| Formula | Symmetry | System | Functional | Mean atomic volume [A^3/atom] | measured |
|---|---|---|---|---|---|
| ZrO2 | P-6 | no spin | DFT (r2SCAN) | 10.1 | ZrO2 (P21/c): volume 11.74 Å³/atom (diffraction) |
| RbSmGaH7 | P2/c | - | DFT (r2SCAN) | 13.4 | - |
| CaLa3Mg5 | P-6m2 | - | DFT (r2SCAN) | 30.2 | - |
| BaCrMoTe4 | P-1 | - | DFT (r2SCAN) | 31.8 | - |
| AuP2 | C2/c | - | r2SCAN+rVV10 | 18.4 | - |
| Sr3Tm2Si5 | Cmcm | - | DFT (r2SCAN) | 24.5 | - |
| Ag2Ta2Se5 | P21/c | - | r2SCAN+rVV10 | 22.5 | - |
| PdTiO4 | I4_1md | treated as non-magnetic | DFT (r2SCAN) | 10.6 | - |
| TaNb2Te5 | C2/m | - | r2SCAN+rVV10 | 26.7 | - |
| V6Fe12Ga5Ge | Cmmm | - | DFT (r2SCAN) | 12.1 | - |
| Cr2GeO5 | P2_1/c | - | r2SCAN+U | 10.6 | - |
| Sr2TiGeO6 | I4_1/amd | - | DFT (r2SCAN) | 11.5 | - |